Simulation summary

Cu2ZnTiS4 (copper zinc titanium sulfide) in I-4 by PBEsol (remark: doubtful) -> hole mass (harmonic mean over directions) 1.093 m_e
CdMg5SSe5 in P3m1 by HSE06 -> calculated smallest direct gap 3.208 eV, hole mass (harmonic mean over directions) 0.592 m_e
Mn3FeCo2Ni6 in Pmm2, +2% biaxial strain in the (001) plane, other dimensions held by r²SCAN (remark: doubtful: it relaxed to a cell whose proportions differ from the given one's by over 8%) -> density of states within about 0.4 eV of the Fermi level 0.571 states/eV per atom, spin polarisation near the Fermi level -49.00 %, largest spin moment on one atom 3.711 μB, energy relative to the unstrained cell 10.41 meV/atom, mean in-plane stress, positive in tension 7.021 GPa
ordered In0.75Al0.25P0.5As0.5 in Cm by SevenNet-0 (machine-learned potential) -> volume 26.3 Å³ per atom
FePS in P21/c by PBEsol -> volume 12.6 Å³ per atom
Cd3Zn4SSe6 in Cm, -0.75% uniaxial strain along [010] by HSE06 -> lattice constant a 13.75 Å, lattice constant b 4.082 Å, lattice constant c 12.49 Å, density 5.261 g/cm³, mean distance to the nearest neighbour 2.483 Å, shortest distance from Se to its first shell of neighbours 2.455 Å
B2 PbS by HSE06 -> density of states within about 0.2 eV of the Fermi level 0.153 states/eV per atom, mean Fermi velocity 3.907 10⁵ m/s
SiO2 in Ia-3d, -0.75% biaxial strain in the (111) plane by BKS (force field) -> volume 17.6 Å³ per atom; vs experimental value: unstrained SiO2 (P3121): volume = 12.56 Å³/atom (diffraction)